Computed values

compound & space group & system & theory & remark & atomic volume [Å³ per atom] & measured \\
\hline
wurtzite magnesium telluride & - & uniaxial [11$\bar{2}$0] strain of -1% & HSE06 hybrid DFT & - & 33.6 & unstrained MgTe (P63mc): volume 33.00 Å³/atom (diffraction) \\
AgBS2 & C2/c & -3% biaxial strain in the (001) plane & r²SCAN+D3(BJ) & doubtful: it relaxed to a cell whose proportions differ from the given one's by over 8% & 17.9 & - \\
Ti2Rh & I4/mmm & -3% uniaxial strain along [001] & revTPSS & - & 14.7 & - \\
Ag$_3$AsSe$_4$ & P$\bar{4}$3m & - & MS2 & - & 25.8 & - \\
LaAuZn$_2$ & R3m & - & vdW-DF-C09 & - & 20.7 & - \\
La3PS2 & C2/m & - & PET-OMAD-S (machine-learned potential) & - & 25.3 & - \\
Ba2Ca2As2O & I4/mmm & - & SevenNet-0 (machine-learned potential) & - & 27.3 & - \\
ordered Hg$_{0.25}$Zn$_{0.75}$S$_{0.75}$Se$_{0.25}$ & P3m1 & - & Stillinger-Weber (force field) & - & 21.9 & - \\
BaAgGe & P$\bar{6}$m2 & - & r2SCAN meta-GGA & - & 28.9 & - \\
TiMn$_2$S$_6$ & P$\bar{3}$m1 & - & r²SCAN+rVV10 & - & 18.6 & - \\
Na$_2$CdPbO$_4$ & I$\bar{4}$2m & - & r2SCAN meta-GGA & - & 16.5 & - \\
Li$_2$TlGaTe$_4$ & I$\bar{4}$ & uniaxial [001] strain of -1% & PET-OMat-S (machine-learned potential) & - & 33.0 & - \\
Ru$_2$Rh$_2$Co & Immm & - & HSE06 hybrid DFT & doubtful & 13.3 & - \\
NbTi$_5$C$_6$ & P$\bar{3}$m1 & - & HISS & - & 10.1 & - \\
Y$_3$RhAl$_3$Sn$_2$ & P$\bar{6}$2m & - & optB88-vdW & - & 21.9 & - \\
Ca$_2$AuAs & Fm$\bar{3}$m & - & HSE06 hybrid DFT & - & 23.9 & - \\